First-principles data

DyNiZn [P-62m] / r2SCAN / E_form: -0.46 eV per atom
Cu16Cd7FeO32 [No. 82] / r2SCAN+U / E_form: -0.85 eV per atom
Ra3LaO4 [No. 12] / PBEsol / E_form: -2.51 eV per atom
TlAlTe2 [No. 140] / r2SCAN+rVV10 / E_form: -0.55 eV per atom
Heusler Ni2ZrIn / r2SCAN+rVV10 / E_form: -0.45 eV per atom
ZrAu3 [No. 59] / r2SCAN / E_form: -0.55 eV per atom
HgZrS2 [No. 12] / HSE06+D3 / E_form: -1.26 eV per atom
Hg3Cd8ReTe12 [P1] / r2SCAN+rVV10 / E_form: -0.24 eV per atom
Ti3CrCo2 [No. 65], no spin / r2SCAN+rVV10 / E_form: -0.18 eV per atom
As2SeS2 [P21/c] / r2SCAN+D4 / E_form: -0.15 eV per atom
Zr4RhAg [P4/mmm] / r2SCAN / E_form: -0.35 eV per atom
Y8Sc24N32Cl [No. 5], no spin / r2SCAN / E_form: -1.96 eV per atom
D023 HfAl3 / r2SCAN / E_form: -0.44 eV per atom [measured: formation enthalpy = -148 kJ/mol, or -0.3835 eV/atom (powder, 300 K, high-temperature direct drop calorimetry)]
Pb2IBrF2 [No. 129] / optB86b-vdW / E_form: -1.65 eV per atom
Hf15Bi [No. 187], no spin / r2SCAN / E_form: 0.00 eV per atom
La2O3 [R-3] / r2SCAN / E_form: -3.65 eV per atom [measured: La2O3 (A-type hexagonal, P-3m1): formation enthalpy = -1793.7 kJ/mol]
hexagonal Pd2Si / PBEsol / E_form: -0.76 eV per atom [measured: formation enthalpy = -240 kJ/mol (298 K)]
Cu2HgSiTeS3 [No. 8] / HSE06 / E_form: -0.42 eV per atom
Ag16Cd7RuSi8O32 [No. 1] / r2SCAN / E_form: -1.45 eV per atom
beta-TeO3 / HSE06 / E_form: -0.78 eV per atom [measured: formation enthalpy = -348 kJ/mol (298 K)]
ordered Hf1.5Zr0.5C [No. 166] / r2SCAN+rVV10 / E_form: -0.75 eV per atom
Zr4BN2 [No. 63] / r2SCAN / E_form: -1.34 eV per atom
YAsO3 [No. 62] / HSE06 / E_form: -2.46 eV per atom
Ni2SbAsO6 [No. 2] / r2SCAN+U+rVV10 / E_form: -1.30 eV per atom
LuCu2O4 [No. 88] / HSE06 / E_form: -1.69 eV per atom
ScMg2 [No. 63] / r2SCAN / E_form: -0.02 eV per atom
RbMo3Te3 [No. 176] / r2SCAN / E_form: -0.60 eV per atom
Li2CaHfF8 [I-4] / r2SCAN / E_form: -3.86 eV per atom
WAl12 [Im-3] / revTPSS / E_form: -0.06 eV per atom
SrCa2In6O12 [P-6] / HSE06 / E_form: -2.01 eV per atom
Y7CuMn8Te8O48 [No. 1] / r2SCAN+U / E_form: -2.15 eV per atom
Cu16In8GaAl7Se16S16 [No. 1] / r2SCANh / E_form: -0.77 eV per atom